At the r2SCAN+rVV10 level, Ba₂CrNbO₆ (Fm3̄m) (uniaxial strain ε = +1.6% along [111]) (remark: not the ground state; doubtful) shows a directionally averaged hole effective mass (harmonic mean) of 2.900 m₀.
According to mBJ, LiLa₂FeO₆ (R3̄) (uniaxial strain ε = +1.5% along [0001]) (remark: not the ground state) has a calculated band gap Eg of 1.59 eV.
At the hybrid DFT (HSE06) level, MgYCu₂ (P6₃/mmc) (under an applied pressure of 5 GPa) shows a N(E) within ~0.2 eV of EF of 0.551 states/eV per atom.
According to DD-r2SCANH, RbLiTeBr4Cl2 (C2) has a calculated band gap Eg of 4.31 eV.
At the LDA (VWN) level, hcp nickel (P6₃/mmc) (-1% (101̄0) biaxial strain) shows a calculated band gap Eg of 0.00 eV. As measured, unstrained Ni (Fm-3m) has a band gap of 0 eV (a metal, no gap).
At the hybrid DFT (HSE06) level, ordered Hf₀.₅Zr₀.₅V₃Ge₂ (Amm2) (remark: doubtful: the average over energy may be far from the value at the Fermi level itself, and can even change the other way) shows a N(E) within ~0.4 eV of EF of 0.298 states/eV per atom.
At the EAM (force field) level, Fe₄Pt₃Ni (Pmmm) shows a lowest zone-centre optic mode frequency (negative when imaginary) of 87.82 cm⁻¹.
At the rVV10 level, NiOF3 (C2/m) (-2.4% uniaxial strain along [010]) shows a largest on-site spin moment of 1.893 Bohr magnetons, a strain energy of 2.242 meV atom⁻¹ and a uniaxial tensile stress (negative in compression) of -2.403 GPa.
According to N12, Co₂B (dicobalt boride) (I4/mcm) (spins antiparallel between neighbouring (001) planes) has a N(E) within ~0.4 eV of EF of 1.488 states/eV per atom, a largest on-site spin moment of 0.366 Bohr magnetons and a relative energy (reference: run with ferromagnetic initial moments) of 46.42 meV per Co atom. In the lab, Co2B (I4/mcm) shows an ordered moment of 0.764 μB (for Co, saturation magnetization).
According to HSE12, Sr4AuAg3 (Pmm2) has a volume of 32.3 Å3/atom.
At the PET-OMat-S (machine-learned potential) level, ordered Sn₀.₈Ge₀.₂Te (R3̄m) shows a polycrystalline shear modulus in the Voigt-Reuss-Hill approximation of 21.68 GPa, an isotropic Young's modulus in the Voigt–Reuss–Hill (VRH) scheme of 55.01 GPa, a C11 of 66.25 GPa, a C12 of 18.21 GPa, a C13 of 33.03 GPa and a C33 of 56.31 GPa.
According to vdW-DF-cx, C₁₄H₈S₆ (P2₁/c) (under an applied pressure of 4 GPa) has an effective mass of electrons of 1.60 m₀.
According to DFT (r2SCAN), Ni₂CuAl₆ (Immm) has a volume of 15.2 Å3/atom.
At the r2SCAN+D3(BJ) level, P₂S₃ (diphosphorus trisulfide) (Pnma) shows an effective mass of electrons of 0.41 m₀.
According to DFT (r2SCAN), TiRuNi₃Al₃ (Amm2) (uniaxial strain ε = -1.6% along [100]) has a N(E) within ~0.2 eV of EF of 0.616 states/eV per atom, a strain energy of 2.646 meV atom⁻¹ and a uniaxial tensile stress (negative in compression) of -3.905 GPa.
According to rVV10, C₁₂H₄I₄O₂S₄ (P1̄) has a volume of 16.7 Å3/atom. In experiments on it, the volume is 17.76 Å³/atom (300 K, diffraction).
At the HSE06@PBE level, Sr₃WO₆ (tristrontium tungstate) (Fm3̄m) (at the lattice parameters of Ba₃WO₆) shows a calculated band gap Eg of 4.35 eV.
According to SG4, ZrTa5B6 (C2/m) has a N(E) within ~0.4 eV of EF of 0.209 states/eV per atom.
According to PET-OMAD-S (machine-learned potential), CaLi2Al (P63/mmc) has a volume of 22.1 Å3/atom.
According to SevenNet-0 (machine-learned potential), Y3PdNiCuIn3 (P-6) has a volume of 21.2 Å3/atom.
At the SCAN+rVV10 level, CuCNSe (P6₃mc) shows a calculated band gap Eg of 2.01 eV.
According to PET-MAD-S 1.6+D3(BJ) (machine-learned potential), C6Br6 (P21/c) has a volume of 20.8 Å3/atom.
At the DFT (r2SCAN) level, ordered CdSe₀.₇₅Te₀.₂₅ (Cm) shows an effective mass of electrons of 0.09 m₀.
At the MACE-MPA-0 (machine-learned potential) level, InBiO2 (C2/c) shows an E_f of -1.26 eV per atom.